formula & space group & system & functional & result & expt. \\
\hline
RuPb$_2$ & No. 140 & at a pressure of 6 GPa & r2SCAN & unit-cell edge length a 6.533 angstrom; c 5.822 angstrom; density 13.78 g/cm^3; nearest-neighbor distance averaged over all atoms 2.841 angstrom; shortest Ru–X distance (X in the first shell) 2.841 angstrom; maximum distance from Ru to its first-shell neighbors 2.911 angstrom & - \\
In$_3$AlP$_3$As & No. 38 & - & PBEsol & unit-cell edge length a 4.124 angstrom; lattice parameter b 8.224 angstrom; c 11.65 angstrom; density 4.533 g/cm^3; nearest-neighbor distance averaged over all atoms 2.465 angstrom; avg. distance from In to its 4 NNs 2.552 angstrom & - \\
Pb$_3$Sn$_2$Se$_4$Te & No. 160 & - & r2SCAN & unit-cell edge length a 4.374 angstrom; c 53.59 angstrom; density 7.309 g/cm^3 & - \\
Ti3Cu2 & I4/mmm & - & r2SCAN & unit-cell edge length a 3.079 angstrom; c 15.54 angstrom; density 6.103 g/cm^3; nearest-neighbor distance averaged over all atoms 2.622 angstrom; shortest Cu–X distance (X in the first shell) 2.529 angstrom; maximum distance from Cu to its first-shell neighbors 3.241 angstrom & - \\
SrCdBiF & No. 129 & uniaxial strain ε = +2% along [110] & HSE06 & unit-cell edge length a 4.557 angstrom; c 9.635 angstrom; density 7.108 g/cm^3; nearest-neighbor distance averaged over all atoms 2.782 angstrom; shortest Cd–X distance (X in the first shell) 2.990 angstrom; maximum distance from Cd to its first-shell neighbors 3.268 angstrom & - \\
SrNiRuGe$_2$ & No. 119 & (001) plane strained biaxially by +1.5% & r2SCAN & unit-cell edge length a 4.138 angstrom; c 10.95 angstrom; density 6.954 g/cm^3; nearest-neighbor distance averaged over all atoms 2.589 angstrom; shortest Ru–X distance (X in the first shell) 2.415 angstrom; maximum distance from Ru to its first-shell neighbors 2.415 angstrom & - \\
LiCo$_2$Si & No. 225 & - & PBEsol & unit-cell edge length a 5.404 angstrom; density 6.436 g/cm^3; nearest-neighbor distance averaged over all atoms 2.340 angstrom & - \\
Hg$_2$Zn$_2$Se$_3$Te & No. 8 & (001) plane strained biaxially by -2.4% & r2SCAN & unit-cell edge length a 13.83 angstrom; lattice parameter b 4.162 angstrom; c 7.541 angstrom; density 6.933 g/cm^3; nearest-neighbor distance averaged over all atoms 2.510 angstrom; shortest Se–X distance (X in the first shell) 2.417 angstrom & - \\
TiSi$_5$C$_6$ & No. 146 & - & r2SCAN & unit-cell edge length a 5.439 angstrom; c 15.13 angstrom; density 3.345 g/cm^3; nearest-neighbor distance averaged over all atoms 1.893 angstrom & - \\
magnesium cyanamide & No. 166 & uniaxial strain ε = -0.5% along [0001] & HSE06 & unit-cell edge length a 3.275 angstrom; c 14.03 angstrom; density 2.458 g/cm^3; nearest-neighbor distance averaged over all atoms 1.465 angstrom; shortest C–X distance (X in the first shell) 1.221 angstrom; maximum distance from C to its first-shell neighbors 1.221 angstrom & unstrained MgCN2 (R-3m): a = 3.273, c = 14.128 Å (powder X-ray diffraction) \\
Nb$_2$WMoC$_4$ & No. 156 & - & r2SCAN & unit-cell edge length a 2.976 angstrom; c 11.42 angstrom; density 9.738 g/cm^3; nearest-neighbor distance averaged over all atoms 2.208 angstrom & - \\
Cs$_2$SrCdCl$_6$ & No. 225 & - & r2SCAN & unit-cell edge length a 10.91 angstrom; density 3.471 g/cm^3; nearest-neighbor distance averaged over all atoms 2.890 angstrom & - \\